Simulation summary

CsV7O16 in P-4 was studied in r²SCAN (remark: the magnetic order is undecided), where its largest atomic magnetic moment equals 0.79 μB, its magnetic polarization J equals 0.07 T and its abs(P(EF)) equals 19 %. Within r2SCAN+U, PbLa7Cu16O32 in P1 (remark: the magnetic order is undecided) is found to have a largest atomic magnetic moment of 0.63 μB, a magnetic polarization J of 0.12 T and a min(E_non-FM) − EFM of 0.0 meV per magnetic atom. tolbachite (CuCl2) in C2/m was studied in HSE06+D3, where its largest atomic magnetic moment equals 0.65 μB, its magnetic polarization J equals 0.00 T and its min(E_non-FM) − EFM equals -3 meV per magnetic atom. Measurements on it find an ordered moment of 0.5 μB (for Cu, at 2 K, by neutron diffraction, on a powder). Ni₆IrPd in Fm-3m, no. 225 was studied in r²SCAN, where its largest atomic magnetic moment equals 0.92 μB, its magnetic polarization J equals 0.77 T, its abs(P(EF)) equals 73 % and its min(E_non-FM) − EFM equals 54 meV per magnetic atom.